{"formula": "AgScTiS4", "sg": "#74", "xc": "r2SCAN+rVV10", "computed band-gap energy [eV]": 0.00}
{"formula": "LiOH", "sg": "P4/nmm", "xc": "hybrid DFT (HSE06)", "computed band-gap energy [eV]": 6.04}
{"formula": "TiS2", "sg": "Immm", "experiment": "TiS2 (C2/m): volume = 39.12 Å³/atom (diffraction)", "xc": "DFT (PBE)", "cell volume per atom [Å³ per atom]": 16.1}
{"formula": "LiLaBi", "sg": "#194", "case": "(10-11) surface", "xc": "RPBE", "hydrogen adsorption energy calculated with the RPBE functional [eV]": -1.07, "nitrogen adsorption energy calculated with the RPBE functional [eV]": -3.12, "RPBE adsorption energy of H relative to that of N [eV]": 2.05}
{"formula": "zirconium(IV) nitride", "sg": "#176", "xc": "DFT (r2SCAN)", "ΔH_f [eV per atom]": -1.68}
{"formula": "barium pyrophosphate", "sg": "#15", "xc": "DFT (r2SCAN)", "magnetic moment per atom [μB per atom]": 0.00}
{"formula": "Li2Lu2Cu2P3", "sg": "#166", "xc": "DFT (r2SCAN)", "magnetic moment per atom [μB per atom]": 0.00}
{"formula": "LaPt2P2", "sg": "#129", "xc": "DFT (r2SCAN)", "ΔH_f [eV per atom]": -1.14}
{"formula": "Hf3GeN", "sg": "#63", "case": "(130) surface", "xc": "DFT (r2SCAN)", "remark": "on (130), nearest to Hf", "dissociation barrier of adsorbed H2 (r2SCAN) [eV]": 0.10, "r2SCAN dissociative adsorption energy of H2 (adjacent fragments) [eV]": -1.10, "r2SCAN saddle-point energy for H2 dissociation [eV]": -0.26}
{"formula": "Sr2SiSe4", "sg": "Pnma", "case": "Na on Sr's site", "xc": "the study of a defect (r2SCAN+rVV10, against HSE06's band edges, with one trapped carrier's self-interaction removed)", "defect formation energy at mid-gap under the most favorable growth conditions [eV]": -0.06}
{"formula": "BN: monolayer hexagonal BN with 3 C added and 1 N removed, structure 1a25be", "xc": "DFT (r2SCAN)", "energy referenced to the starting point [eV]": -0.24}
{"formula": "Nb3V2Si3", "sg": "#193", "xc": "DFT (r2SCAN)", "magnetic moment per atom [μB per atom]": 0.00}
{"formula": "Si supercell with 1 Si removed and 1 C, 1 N and 2 H inserted (q = −1, structure 162069)", "xc": "PBEsol", "energy referenced to the starting point [eV]": 0.20}
{"formula": "NaAlGe3O8", "sg": "#1", "xc": "DFT (r2SCAN)", "crystal density [g cm⁻³]": 4.94, "cohesive energy [eV per atom]": 5.14}
{"formula": "NdSmNi4Si4", "sg": "#123", "xc": "DFT (r2SCAN)", "ΔH_f [eV per atom]": -0.83}
{"formula": "chalcopyrite CdSiAs2", "sg": "I-42d", "case": "neutral Cd vacancy, Cd-rich", "xc": "DFT (r2SCAN)", "E_f [eV]": 2.29}
{"formula": "K2ZrF6", "sg": "C2/c", "xc": "DFT (r2SCAN)", "computed band-gap energy [eV]": 6.41}
{"formula": "U2OsAl3", "sg": "#194", "experiment": "density = 11.65 g/cm³ (MgZn2 type (C14), X-ray density)", "xc": "DFT (r2SCAN)", "crystal density [g cm⁻³]": 10.97, "decomposition energy ΔE_d (compound minus competing phases) [meV per atom]": -15, "cohesive energy [eV per atom]": 5.37, "DOS at the Fermi level [per eV per atom]": 0.83}
{"formula": "Mo Σ5(210) with B and Os", "xc": "PBE", "grain boundary formation energy [J m⁻²]": -1.02, "embrittlement energy [eV per solute]": -0.496, "grain boundary expansion [Å]": 1.14}
{"formula": "CsCaZrF7", "sg": "Cmcm", "xc": "PBE0", "computed band-gap energy [eV]": 9.23}
{"formula": "Na2MgCl4", "sg": "Pbam", "xc": "evGW0 from r2SCAN", "smallest direct gap from eigenvalue self-consistent GW0 [eV]": 8.65}
{"formula": "ZrSiS", "sg": "P4/nmm", "experiment": "band gap = 0 eV (tetragonal layered, metallic, no gap)", "xc": "hybrid DFT (HSE06)", "computed band-gap energy [eV]": 0.00}
{"formula": "Mg2Zn5Ge4TeO18", "sg": "#143", "xc": "DFT (PBEsol)", "magnetic moment per atom [μB per atom]": 0.00}
{"formula": "HfO2: polar orthorhombic HfO2 with 1 Al and 3 H added, and 1 Hf removed, structure be2026", "xc": "PBEsol", "energy referenced to the starting point [eV]": -0.89}
{"formula": "SiO2 (AFI) at T = 250 K and p = 1 bar", "case": "10% CF4 in N2, emptied to 0.02 bar", "xc": "PBE-D4", "working capacity [mmol/g]": 0.214}
{"formula": "lanthanum dialuminide", "sg": "#141", "xc": "DFT (r2SCAN)", "cell volume per atom [Å³ per atom]": 25.7}
{"formula": "Ba2IrPtGa2", "sg": "#4", "case": "(10-1) surface", "xc": "r2SCAN+rVV10", "E_surf [J m⁻²]": 0.79}
{"formula": "thallium periodate", "sg": "#88", "xc": "r2SCAN+rVV10", "ΔH_f [eV per atom]": -0.40}
{"formula": "K2CdSiO4", "sg": "I-4", "xc": "DFT (r2SCAN)", "ΔH_f [eV per atom]": -2.21}
{"formula": "AcPdGaSi2", "sg": "I4mm", "xc": "DFT (r2SCAN)", "magnetic moment per atom [μB per atom]": 0.00}
{"formula": "YBiO4", "sg": "#13", "xc": "r2SCAN+rVV10", "ΔH_f [eV per atom]": -2.28}
{"formula": "rhombohedral lanthanum aluminate", "case": "(11-20) surface, against: InP", "xc": "DFT (r2SCAN)", "ionization potential (same functional as the slab calculation) [eV]": 6.76, "electron affinity χ at the slab's level of theory [eV]": 2.38}